| formula | space group | case | experiment | method | remark | result |
|---|---|---|---|---|---|---|
| TiPtZn2 | Fm-3m | - | - | DFT (r2SCAN) | - | heat of formation -0.52 eV atom⁻¹ |
| BiRuO5 | P1 | - | - | r2SCAN+rVV10 | - | largest atomic magnetic moment 0.43 μB; saturation magnetization 0.00 T; lowest energy among non-FM spin configurations, referenced to FM -4 meV per magnetic atom |
| KNaLaNbO5(112) slab | P4/nmm | - | - | DFT (r2SCAN) | - | surface energy γ 0.69 J m⁻² |
| Ba2Cu6P3 | P-62m | - | - | r2SCAN+rVV10 | - | compression modulus 51 GPa |
| HfTaAs(101) slab | Pnma | - | - | DFT (r2SCAN) | - | electron work function 3.73 eV |
| MgZnS2 | P-4m2 | - | - | HSEsol | - | cell volume per atom 20.8 A^3/atom |
| BaIn4Se7 | Pmn21 | - | - | Boltzmann equation in r2SCAN+rVV10 | - | Wigner coherence term as a fraction of the total lattice thermal conductivity at 300 K (r2SCAN, Boltzmann transport) 32.18 %; κph anisotropy ratio (max/min, 300 K, r2SCAN-BTE) 1.38; lowest principal lattice thermal conductivity at 300 K from the phonon Boltzmann equation with r2SCAN force constants 0.34 W/(m K); average phonon linewidth-to-frequency ratio at 300 K from the Boltzmann transport equation with r2SCAN 3.67 %; average lattice thermal conductivity at 300 K from the Boltzmann transport equation with r2SCAN 0.42 W/(m K) |
| K2UO4 | I4/mmm | - | volume 17.62 Å³/atom (diffraction) | DFT (r2SCAN) | - | cell volume per atom 17.8 A^3/atom |
| Ca3Al2P4 | C2/c | - | - | r2SCAN+rVV10 | - | compression modulus 64 GPa |
| Sc3Pd4Ge4(001) slab | Immm | - | - | r2SCAN+rVV10 | - | surface energy γ 1.63 J m⁻² |
| La2SbO | P4/nmm | - | - | DFT (r2SCAN) | - | phonon-limited resistivity at 300 K along the most conductive direction (r2SCAN) 32.69 micro-ohm cm |
| MgFeCrO4 | Imma | temperature: 300 | - | hybrid DFT (HSE06) | without scattering by spins | lattice thermal conductivity (LTC) along the highest-LTC direction, HSE06-BTE, 300 K 32.36 W/(m K); direction-averaged LTC in the isotopically pure limit at 300 K (phonon BTE at the HSE06 level) 31.07 W/(m K); lattice thermal conductivity along the a axis at 300 K from the Boltzmann transport equation with HSE06 29.88 W/(m K); lattice contribution to the thermal conductivity along b at 300 K (Boltzmann transport, HSE06 hybrid functional) 32.36 W/(m K); lattice thermal cond. κ_latt ∥ c (T = 300 K, HSE06, Boltzmann eq.) 30.17 W/(m K) |
| Sc2MoO6 | P42/mnm | - | - | r2SCAN's bands fitted to HSE06's (with spin-orbit coupling) | - | Eg of the adopted band structure in HSE06 with spin-orbit interaction 3.14 eV |
| CdAl4Sb4S | I-4 | temperature: 600, bands: hse06, carriers: holes, doping: 19 | - | perturbation theory (r2SCAN) | - | high-frequency dielectric constant used as input to AMSET 10.4 |
| Ba2AgTeO6(112) slab | I4/m | - | - | DFT (r2SCAN) | - | valence band maximum below the vacuum level 6.15 eV |
| AuSb | Fm-3m | - | - | DFT (r2SCAN) | - | rms electron velocity at the Fermi level 13.79 10⁵ m/s; plasma frequency along the a axis 9.98 eV; Drude plasma frequency for E ∥ b 9.98 eV; plasma frequency ωp along c 9.98 eV |
| Zr23S32 | P1 | - | - | DFT (r2SCAN) | - | mean interband contribution to Im ε between 800 and 2500 nm 27.6; volume-normalized absorption cross-section of a small spherical particle in water, averaged over λ = 700–1350 nm 7.8 μm² per μm³; volume-normalized absorption cross-section of a small spherical particle in water, averaged over λ = 400–700 nm 25.1 μm² per μm³ |
| K2Zn5As4(111) slab | Cmcm | - | - | r2SCAN+rVV10 | - | surface energy γ 0.61 J m⁻² |
| Hf2Pd2Au | Cmcm | - | - | DFT (r2SCAN) | - | volumetric mass density 14.24 g cm⁻³; E_hull (compound itself excluded from the hull) 33 meV/atom; cohesive energy of the solid 5.59 eV atom⁻¹; DOS at the Fermi level 0.50 per eV per atom |
| Be2PbSiAs4 | I-4 | temperature: 300 | - | hybrid DFT (HSE06) | - | lattice thermal conductivity (LTC) along the highest-LTC direction, HSE06-BTE, 300 K 27.01 W/(m K); direction-averaged LTC in the isotopically pure limit at 300 K (phonon BTE at the HSE06 level) 25.34 W/(m K); relative contribution of four-phonon processes to the scattering of heat-carrying modes at 300 K, from the Boltzmann transport equation with HSE06 6.4 %; cutoff MFP giving half of the total lattice thermal conductivity at 300 K by the BTE with the HSE06 hybrid functional 428.6 nm; lattice thermal conductivity along the a axis at 300 K from the Boltzmann transport equation with HSE06 27.01 W/(m K); lattice contribution to the thermal conductivity along b at 300 K (Boltzmann transport, HSE06 hybrid functional) 27.01 W/(m K) |
| AgZn2InS4 | I-42m | - | - | DFT (r2SCAN) | - | BTE-calculated LTC along the a axis at 300 K using r2SCAN 3.88 W/(m K); phonon thermal conductivity along b at 300 K from r²SCAN Boltzmann transport calculations 3.88 W/(m K); c-axis lattice thermal conductivity at 300 K from the Boltzmann transport equation with r2SCAN 3.54 W/(m K); phonon mean free path at 50% cumulative lattice thermal conductivity at 300 K (BTE, r2SCAN) 59.2 nm; directionally averaged lattice thermal conductivity κl at 300 K for a monoisotopic composition (Peierls–Boltzmann equation, r2SCAN) 3.81 W/(m K); four-phonon contribution to the total scattering rate of heat-carrying phonons at 300 K (BTE, r2SCAN) 26.4 % |
| orthorhombic Bi2SiO5 | Cmc21 | - | - | DFT (r2SCAN) | - | optical dielectric constant 4.60 |
| NaNi4H8 | I-4m2 | - | - | DFT (r2SCAN) | - | heat of formation 0.02 eV atom⁻¹ |
| Al4C2SeS | P3m1 | - | - | G0W0 with the Bethe-Salpeter equation (from r2SCAN) | - | energy of the lowest-lying direct excitonic state at the G₀W₀+BSE level 4.20 eV; calculated electron–hole binding energy counted in the optical gap E_opt 0.26 eV |